Computed values

[TASK] BaSrMg3O5 [No. 44]: conduction-band effective mass = 0.60 m_0
[SCAN+rVV10] NiPd3O4 [No. 69] (remark: doubtful: it includes the strain energy of another functional's geometry): formation energy from the elements = -0.81 eV atom⁻¹
[SOGGA] Na2CdSTe [P3m1], +2.25% shear strain between [1-100] and [0001]: lowest optical phonon frequency at Γ (imaginary shown as negative) = 79.03 cm⁻¹
[LDA] YSc2InN4 [No. 123], +2% biaxial strain in the (001) plane: volume per atom = 12.5 Å3/atom
[HISS] TaNiAl2 [No. 123] (remark: without LO-TO splitting): ω_max(Γ) = 365 cm⁻¹
[rSCAN] half-Heusler VCoGe: theoretical bandgap = 0.91 eV
[HSE06] Sn2MoS3Te3 [No. 156] (remark: doubtful: it includes the strain energy of another functional's geometry): formation energy from the elements = -0.15 eV atom⁻¹
[HSE06] W3Cu2 [No. 139]: elastic stiffness constant C33 = 326.9 GPa, elastic stiffness constant C44 = 86.32 GPa, ν_VRH = 0.344, polycrystalline longitudinal sound velocity = 4.725 km s⁻¹, polycrystalline shear wave velocity = 2.304 km s⁻¹, θD from the mean sound velocity = 317.3 K
[PBEsol] ordered Cs0.25Rb0.75CN [No. 42]: maximum phonon frequency at Γ (simulation cell) = 2092 cm⁻¹, mixing energy relative to RbCN and CsCN in the Pmmn structure = 1.795 meV/atom
[PET-OMat-S (machine-learned potential)] Al2Ir [No. 12] (remark: without LO-TO splitting): ω_max(Γ) = 397 cm⁻¹
[PET-OMAD-S (machine-learned potential)] Pd4Zn2GaSn [No. 123]: elastic stiffness constant C44 = 68.43 GPa, ν_VRH = 0.397, polycrystalline longitudinal sound velocity = 4.243 km s⁻¹, polycrystalline shear wave velocity = 1.756 km s⁻¹, θD from the mean sound velocity = 240.9 K
[HSE06] TaGeSi [No. 65]: theoretical bandgap = 0.00 eV [lab value: TaGeSi (phase not stated): band gap = 0 eV (metallic, no gap)]
[r2SCAN] Cu8Co [No. 139], on the lattice of Cu8Al: avg. NN distance rNN = 2.547 Å, Co-site bond length averaged over the 12 nearest neighbours = 2.550 Å
[rVV10] beta-GaS [No. 194], +3% uniaxial strain along [11-20], other dimensions held: lowest optical phonon frequency at Γ (imaginary shown as negative) = 21.48 cm⁻¹
[vdW-DF3-opt1] MgAg2GeSe4 [No. 82]: hole conductivity effective mass (directional harmonic mean) = 0.194 m_0
[r2SCAN+D3(BJ)] GeSbTe3 [No. 148] (remark: without LO-TO splitting): ω_max(Γ) = 294 cm⁻¹
[WC] MgLa4Al [No. 123] (remark: doubtful): electronic DOS in a window of about ±0.2 eV centered on the Fermi energy = 1.350 states/eV per atom
[LDA] Rb2MgCl4 [No. 139]: formation energy from the elements = -2.14 eV atom⁻¹
[PBEsol] B2Ga2Al3As7 [No. 160]: formation energy from the elements = -0.11 eV atom⁻¹
[r2SCAN] Zr4In2BC [No. 164]: electronic DOS in a window of about ±0.2 eV centered on the Fermi energy = 0.421 states/eV per atom
[LDA] Ti2VSi2 [No. 127]: volume per atom = 13.8 Å3/atom
[LDA] Li3HF2 [P-3m1]: volume per atom = 7.5 Å3/atom
[SevenNet-0 (machine-learned potential)] CaLa2AlO [No. 123]: volume per atom = 24.4 Å3/atom
[vdW-DF2] In2Ge2Te7 [No. 227]: formation energy from the elements = 0.15 eV atom⁻¹
[LDA] Bi2OS2 [No. 72], +1.5% shear strain between [100] and [001]: theoretical smallest direct gap = 1.285 eV [lab value: unstrained Bi2OS2 (tetragonal layered, CeOBiS2 type, P4/nmm): band gap = 0.99 eV (powder, diffuse reflectance)]
[HSE06] PbCdSe2 [P-4m2]: volume per atom = 34.1 Å3/atom
[PET-OMAD-S+D3(BJ) (machine-learned potential)] tungstenite (WS2) [No. 194], +2% uniaxial strain along [11-20]: E_strained − E_unstrained = 4.857 meV/atom, uniaxial stress σ (positive in tension) = 4.685 GPa
[CHGNet 0.3.0 (machine-learned potential)] WPt3 [No. 221] (remark: without LO-TO splitting): ω_max(Γ) = 119 cm⁻¹
[HSE06] MnP-type PdSi [Pnma], -3% biaxial strain in the (001) plane, other dimensions held: lowest optical phonon frequency at Γ (imaginary shown as negative) = 107.0 cm⁻¹
[TM] HfFeGa5 [No. 123]: electronic DOS in a window of about ±0.2 eV centered on the Fermi energy = 0.359 states/eV per atom
[r2SCAN+rVV10] Si2Te [No. 63], at 2 GPa: longest Te bond length in the first coordination shell = 2.515 Å, relative volume change = -4.663 %
[r2SCAN] roquesite (CuInS2): Hill-averaged shear modulus GH = 27.23 GPa, Young's modulus E in the Hill approximation = 72.64 GPa, elastic stiffness constant C11 = 93.36 GPa, elastic stiffness constant C12 = 61.65 GPa, elastic stiffness constant C13 = 62.51 GPa, elastic stiffness constant C33 = 95.12 GPa